Computed values

Compound	Symmetry	Theory	Result	expt.
orthorhombic molybdenum diarsenide (MoAs2)	Cmc2_1	the learned potential PET-MAD, at its own relaxed structure and not DFT's	mean atomic volume of the MLFF-optimized structure 17.35 A^3/atom; ML-potential energy of formation for structures optimised with the same potential -0.260 eV atom⁻¹; formation energy with respect to competing phases, with relaxations and energies from the same ML interatomic potential 38 meV per atom	MoAs2 (C2): volume 16.77 Å³/atom (diffraction)
LaAuRuO4	P2/c	r2SCAN meta-GGA	total magnetic moment per atom 0.00 Bohr magnetons per atom	-
triclinic sulfur monoxide (SO)	P1	r2SCAN+rVV10	density ρ 2.00 g/cc; formation energy with respect to competing phases 11 meV per atom; cohesive energy per atom 3.75 eV atom⁻¹	-
monoclinic SnBe2Ag2S5	P2_1	r2SCAN+rVV10	formation energy from the elements -0.63 eV atom⁻¹	-
V3Fe3Sn4	P1	r2SCAN meta-GGA	site magnetic moment (max.) 2.77 Bohr magnetons; net magnetization 0.13 T; magnitude of the spin polarisation of the Fermi-level density of states 1 %	-
monoclinic Sn2BeN2	Pm	r2SCAN meta-GGA	formation energy from the elements -0.31 eV atom⁻¹	-
pyrochlore Tc2Bi2O7	-	HSE06 hybrid DFT	calculated band-gap energy 2.15 eV	-
triclinic TiNi2SiO6	P-1	r2SCAN+U	formation energy from the elements -2.37 eV atom⁻¹	-